Crystal  Space group  System  Method  Calculated E_g^dir [eV]  experiment
Al1 Au1 Li1 Sc1  #216  -  MS2  1.173  -
ordered Cd0.5Zn0.5Se  #115  biaxial ε_∥ = -2%, (001) plane  DFT (r2SCAN)  1.273  unstrained Cd0.5Zn0.5Se (alloy, F-43m): band gap 2.1 eV (experimental value quoted from Adachi's 2009 compilation)
Br6 La1 Rb1 Tl2  #146  -  evGW@r2SCAN  6.871  -
Ba4 I1 P1 Te2  #139  -  hybrid DFT (HSE06)  1.545  -